formula & symmetry & system & expt. & method & remark & computed band gap [eV] \\
\hline
SiS2-type BeCl2 & - & +4.5% uniaxial strain along [001] & - & LDA (VWN) & - & 6.00 \\
trigonal MoS3SeW & P3m1 & +1% biaxial strain in the (0001) plane & - & GW (G0W0 from LDA) & doubtful & 1.29 \\
Cs2RbYF6 & Fm-3m & - & - & PBEsol & - & 6.11 \\
layered hexagonal NSc & - & - & NSc (Fm-3m): band gap = 0.9 eV & HSE06 & - & 1.47 \\
Al2SeS & P63mc & - & - & LDA & - & 1.06 \\
tetragonal O5SnW & I4mm & - & - & HSE06@PBE & - & 3.87 \\
GaInY2N4 & P2/m & - & - & GW (G0W0 from PBE) & - & 2.38 \\
trigonal As5Ga5InSb & P3m1 & +2% biaxial strain in the (0001) plane & - & r²SCAN & - & 0.00 \\
Zn5S4Se & R3m & - & - & PBE & - & 1.47 \\
InN & - & - & band gap = 0.7 eV (photoluminescence) & PBEsol0 & - & 1.02 \\
tetragonal AlGaN4Sc2 & P4/mmm & - & - & HSE06 & - & 1.51 \\
monoclinic NbO4Y & P2/c & started as P2/c & NbO4Y (monoclinic fergusonite, C2/c): band gap = 4.55 eV (powder, UV-vis diffuse reflectance) & PBEsol & - & 3.34 \\